Crystal; Space group; Case; measured; Method; Remark; Result
monoclinic Cu₂SiS₃; Cc; -; band gap 2.56 eV (powder); hybrid DFT (HSE06); -; computed smallest direct gap 1.84 eV
Rb₃Bi₂V₃O₁₂; C2/c; -; -; hybrid DFT (HSE06); -; "computed smallest direct gap 4.26 eV; computed band-gap energy (incl. SOC) 3.88 eV"
α-TeO2; P41212; -; smallest direct gap 3.79 eV (alpha-TeO2 (paratellurite), powder, diffuse reflectance spectroscopy), optical gap 3.75 eV (α); hybrid DFT (HSE06); -; "computed smallest direct gap 4.21 eV; computed band-gap energy (incl. SOC) 4.06 eV"
LaF₃; Pnma; -; LaF3 (P-3c1): optical gap 10.1 eV (295 K, synchrotron VUV absorption edge); hybrid DFT (HSE06); -; computed smallest direct gap 9.75 eV
CsKSi2; I41/acd; -; -; hybrid DFT (HSE06); -; "computed smallest direct gap 1.78 eV; computed band-gap energy (incl. SOC) 1.61 eV"
KMg₃Pd(AsO₄)₃; C2/c; -; -; hybrid DFT (HSE06); -; computed smallest direct gap 3.25 eV
B-Ta2O5; C2/c; -; Ta2O5 (Amm2): band gap 4.0 eV (powder, diffuse reflectance); hybrid DFT (HSE06); -; computed smallest direct gap 5.00 eV
GaAsO₄; Cmcm; -; -; hybrid DFT (HSE06); -; computed smallest direct gap 4.18 eV
BaPr₂NiO₅; P4/mbm; -; -; hybrid DFT (HSE06); 4f levels left out; "computed smallest direct gap 4.33 eV; computed band-gap energy (incl. SOC) 4.12 eV"
Rb₂NaRuBr₆; C2/m; -; -; hybrid DFT (HSE06); -; computed smallest direct gap 2.10 eV
LiAlO₂; I4̄2d; -; LiAlO2 (phase not stated): density 2.55 g/cm³; PBE0; -; "computed smallest direct gap 7.90 eV; volumetric mass density 2.72 g/cm³; signed distance to the hull of all other phases (positive above) 25 meV atom⁻¹"
AgTaMoS₄; Pmma; -; -; hybrid DFT (HSE06); -; computed smallest direct gap 1.45 eV
Na₃AgSn₂S₆; C2/m; -; -; hybrid DFT (HSE06); -; "computed smallest direct gap 1.91 eV; computed band-gap energy (incl. SOC) 1.81 eV"
K15In7Ir8O30; Cm; -; -; hybrid DFT (HSE06); -; "computed smallest direct gap 2.78 eV; computed band-gap energy (incl. SOC) 2.55 eV"
Ga₂SbP; I4̄2d; -; -; r²SCAN+rVV10; -; computed smallest direct gap 1.32 eV
La₂Ti₃O₇Se₂; Cmc2₁; -; -; hybrid DFT (HSE06); -; "computed smallest direct gap 1.92 eV; computed band-gap energy (incl. SOC) 1.75 eV; volumetric mass density 4.85 g/cm³; signed distance to the hull of all other phases (positive above) 69 meV atom⁻¹"
KMnS₂; C2/c; -; -; hybrid DFT (HSE06); -; computed smallest direct gap 1.52 eV
BaMgH₃F; Pnma; -; -; r²SCAN0; -; "computed smallest direct gap 5.24 eV; volumetric mass density 3.20 g/cm³; signed distance to the hull of all other phases (positive above) 134 meV atom⁻¹"
KLi₃TiO₄; I4₁/a; -; -; r²SCAN+rVV10; -; computed smallest direct gap 5.23 eV
V14Mo14PoO76; R3; -; -; hybrid DFT (HSE06); -; computed smallest direct gap 1.08 eV
DyAg₃Te₃; R3̄; -; -; hybrid DFT (HSE06); 4f levels left out; computed smallest direct gap 1.74 eV
Na₄MgMoN₄; I222; -; -; hybrid DFT (HSE06); -; "computed smallest direct gap 3.18 eV; computed band-gap energy (incl. SOC) 3.01 eV"
Tl₂GeO₃; R3̄m; spin-restricted; -; hybrid DFT (HSE06); -; "computed smallest direct gap 3.65 eV; volumetric mass density 6.01 g/cm³"
GaAl₃P₄; Pmn2₁; -; -; hybrid DFT (HSE06); -; "computed smallest direct gap 2.52 eV; computed band-gap energy (incl. SOC) 2.30 eV"